LaSiBr (P-3m1) / r2SCAN+rVV10 / volume: 28 Å³ per atom
Zr3SnO (Cmcm) / r2SCAN meta-GGA / interband ε2 (0.5 eV): 63 / interband ε2 (0.75 eV): 39 / interband ε2 (1 eV): 31 / interband ε2 (1.25 eV): 26 / interband ε2 (1.5 eV): 22 / interband ε2 (2 eV): 19
AgReF6 (R-3) / r2SCAN meta-GGA / site moments (Re): 0.91 μB
HfOsSi (P-62m) / r2SCAN meta-GGA / shear modulus: 128 GPa / Young's modulus: 325 GPa / Poisson ratio: 0.27 / density: 14.1 g/cm³ / hydrostatic bulk modulus: 235 GPa / universal anisotropy index: 0.23
Sc2RhAl8 (P4/mmm) / r2SCAN meta-GGA / states at the Fermi level per eV per atom of its element (Sc 3d): 0.49 / states at the Fermi level per eV per atom of its element (Rh 4d): 0.26 / states at the Fermi level per eV per atom of its element (Al 3p): 0.19
BaPd2P (I41/amd) / r2SCAN+rVV10 / volume: 26 Å³ per atom
Ta3Mo2B6 (Cmmm) / r2SCAN meta-GGA / interband ε2 (3 eV): 16 / interband ε2 (5 eV): 12
LaGaOS2 (Pca21) / r2SCAN meta-GGA / electron mass (along c): 1.4 m_e / electron mass (along a): 1.5 m_e / electron mass (along b): 4.0 m_e
LaAc2P3 (Immm) / HSE06 hybrid DFT / theoretical band gap: 0.4 eV
Cs3Ba2CeO6 (C2/m) / HSE06 hybrid DFT / sizes of the largest moments within atomic spheres (O): 0.23 μB
Li2SrNpF8 (C2) / r2SCAN meta-GGA / elastic constant (C44): 32.4 GPa / elastic constant (C55): 22.2 GPa / elastic constant (C66): 28.3 GPa / elastic constant (C15): 12.9 GPa / elastic constant (C25): 2.0 GPa / elastic constant (C35): -9.7 GPa
Ca2Ni4GaP3 (P-4m2) / r2SCAN meta-GGA / elastic constant (C11): 200 GPa / elastic constant (C12): 63.4 GPa / elastic constant (C13): 103 GPa / elastic constant (C33): 190 GPa / elastic constant (C44): 73.6 GPa / elastic constant (C66): 50.3 GPa
CaNi2Al10 (Cmcm) / r2SCAN meta-GGA / electrons per atom (filled shells, Ni 3d): 8.9 / band centre from the Fermi level (filled shells, Ni 3d): -2.85 eV / electrons per atom (filled shells, Al 3p): 2.3 / band centre from the Fermi level (filled shells, Al 3p): -4.43 eV
C10H6Cl4O2P2 (P21) / HSE06 hybrid DFT / theoretical least direct gap: 3.64 eV / theoretical band gap with spin-orbit coupling: 3.62 eV
β-Cs2SO4 / r2SCAN meta-GGA / gap slope with pressure: 232 meV/GPa / theoretical gap slope with log volume: -6.24 eV / theoretical least direct gap slope with log volume: -6.43 eV / hydrostatic bulk modulus: 26.9 GPa; vs lab value: bulk modulus 28.4 GPa
C12H14FeN2O2S2 (P-1) / r2SCAN+rVV10 / field gradient Vzz (Fe): 4.32 ×10²¹ V/m² / field gradient's asymmetry (Fe): 0.24
Ni2AsTe (P-6m2) / r2SCAN meta-GGA / electrons per atom (filled shells, Ni 3d): 8.9 / band centre from the Fermi level (filled shells, Ni 3d): -2.18 eV / electrons per atom (filled shells, As 4s): 1.8 / band centre from the Fermi level (filled shells, As 4s): -11.42 eV / electrons per atom (filled shells, As 4p): 3.6 / band centre from the Fermi level (filled shells, As 4p): -4.12 eV
Rb2PtF6 (P-3m1) / r2SCAN shifted to the HSE06 gap / refractive index at 589 nm (across c): 1.61 / refractive index at 589 nm (along c): 1.58; vs lab value: refractive index 1.542 (powder, at 589 nm, in the basal plane, grain immersion in white light), refractive index 1.512 (powder, at 589 nm, along c, grain immersion in white light)
Bi2CuFeO6 (R3) / r2SCAN+U shifted to the HSE06 gap / theoretical onset above band gap: 0.41 eV / onset of direct absorption at 10 per μm: 1.80 eV / direct absorption at 589 nm: 43 per μm / efficiency of an ideal solar cell 0.5 μm thick by direct absorption: 20.4 %
C16H12N2 (P21/c) / r2SCAN+rVV10 shifted to the HSE06 gap / refractive index at long wavelengths: 1.83 / electronic permittivity: 3.33 / refractive index at 589 nm: 1.89 / birefringence at long wavelengths: 0.547 / birefringence at 589 nm: 0.626 / Abbe number: 18
CaMgSc4O8 (R3m) / r2SCAN meta-GGA / field gradient Vzz (Ca): -1.60 ×10²¹ V/m² / field gradient's asymmetry (Ca): 0.00 / quadrupole coupling size (Ca): 1.58 MHz / highest NQR line (Ca): 0.338 MHz / field gradient Vzz (Mg): 0.63 ×10²¹ V/m² / field gradient's asymmetry (Mg): 0.00
LaRh4In6 (I-42m) / r2SCAN meta-GGA / mean Bader charge (La): 1.48 e / mean Bader charge (Rh): -0.91 e / mean Bader charge (In): 0.36 e
Th(SO4)2·9H2O (P21/m) / r2SCAN+rVV10 / electrons per atom (filled shells, S 3p): 1.2 / band centre from the valence band top (filled shells, S 3p): -5.73 eV / electrons per atom (filled shells, O 2p): 4.9 / band centre from the valence band top (filled shells, O 2p): -2.94 eV
Ba2Sr3Ga5Sn (P-6m2) / r2SCAN meta-GGA / interband ε2 (0.5 eV): 12 / interband ε2 (0.75 eV): 18 / interband ε2 (1 eV): 31 / interband ε2 (1.25 eV): 27 / interband ε2 (1.5 eV): 32 / interband ε2 (2 eV): 18
Cu3TiS4 (P-43m) / r2SCAN meta-GGA / reflectance (450 nm): 47 % / reflectance (550 nm): 31 % / reflectance (633 nm): 38 % / reflectance (650 nm): 37 %
C8H24Cl2N2O (C2/c) / HSE06 hybrid DFT / theoretical band gap: 6.9 eV
C12H15NO4 (P-1) / r2SCAN+rVV10 / mean Bader basin volume (C): 8.5 Å³ / mean Bader basin volume (H): 6.4 Å³ / mean Bader basin volume (O): 15.3 Å³ / mean Bader basin volume (N): 7.0 Å³
Mg4IrAg3 (P4/mmm) / r2SCAN meta-GGA / states at the Fermi level per eV per atom of its element (Ir 5d): 0.26 / states at the Fermi level per eV per atom of its element (Ag 4d): 0.025
YFeIrSi2 (I-4m2) / r2SCAN meta-GGA / log moment slope with log volume: 6.91 / hydrostatic bulk modulus: 142 GPa
ScVSbO6 (C2/c) / r2SCAN+U / elastic constant (C46): 12.3 GPa
YCoAl4 (Cmcm) / r2SCAN meta-GGA / mean Bader basin volume (Y): 15.7 Å³ / mean Bader basin volume (Co): 28.6 Å³ / mean Bader basin volume (Al): 14.4 Å³
SrPt3P (P4mm) / r2SCAN meta-GGA / interband ε2 (3 eV): 10 / interband ε2 (5 eV): 5.7